Calculated properties

Compound & Space group & Case & Functional & Result & observed \\
\hline
purple plague (AuAl2) & Fm-3m & +1.6% biaxial strain in the (110) plane & r2SCAN & density of states within about 0.2 eV of the Fermi level 0.295 states/eV per atom; mean Fermi velocity 10.96 10⁵ m/s; Drude plasma energy (mean over directions) 7.625 eV; resistivity times mean free path, ρλ (mean over directions) 10.26 10⁻¹⁶ Ω m²; energy relative to the unstrained cell 4.651 meV/atom; mean in-plane stress, positive in tension 2.697 GPa & - \\
RbTlO₂ & R3̄m & - & PET-OMAD-S (machine-learned potential) & elastic constant C44 29.36 GPa; Poisson's ratio (Hill average) 0.335; longitudinal speed of sound in a polycrystal 3.820 km/s; transverse speed of sound in a polycrystal 1.902 km/s; elastic Debye temperature 249.0 K & - \\
AuCu2In & P-3m1 & - & PET-OMAD-S (machine-learned potential) & formation energy 0.12 eV/atom & - \\
barium zinc tungstate & Fm3̄m & P = 8 GPa & PBEsol & volume 12.6 Å³/atom & Ba2ZnWO6 (Fm-3m) at ambient pressure: volume 13.37 Å³/atom (diffraction) \\
InAlO3 & R3m & -1.5% biaxial strain in the (0001) plane & PET-OMAD-S+D3(BJ) (machine-learned potential) & mean lattice thermal conductivity at 300 K 34.63 W/(m K); lattice thermal conductivity across the c axis at 300 K 37.69 W/(m K); lattice thermal conductivity along the c axis at 300 K 28.50 W/(m K); mean lattice thermal conductivity at 300 K with a single isotope of each element 34.70 W/(m K) & - \\
ReP₂ & P6₃/mmc & - & vdW-DF-C09 & density of states within about 0.2 eV of the Fermi level 0.444 states/eV per atom & - \\
PtTe & P6₃/mmc & in the ZrTe lattice & PBEsol & mean distance to the nearest neighbour 2.898 Å; mean distance from the Pt site to its 6 nearest neighbours 2.898 Å & - \\
BPSe₄ & I4̄ & - & PBEsol & hole mass (harmonic mean over directions) 0.371 m_e; shear modulus (Hill average) 20.35 GPa; Young's modulus (Hill average) 49.89 GPa; elastic constant C11 58.88 GPa; elastic constant C12 -0.34 GPa & - \\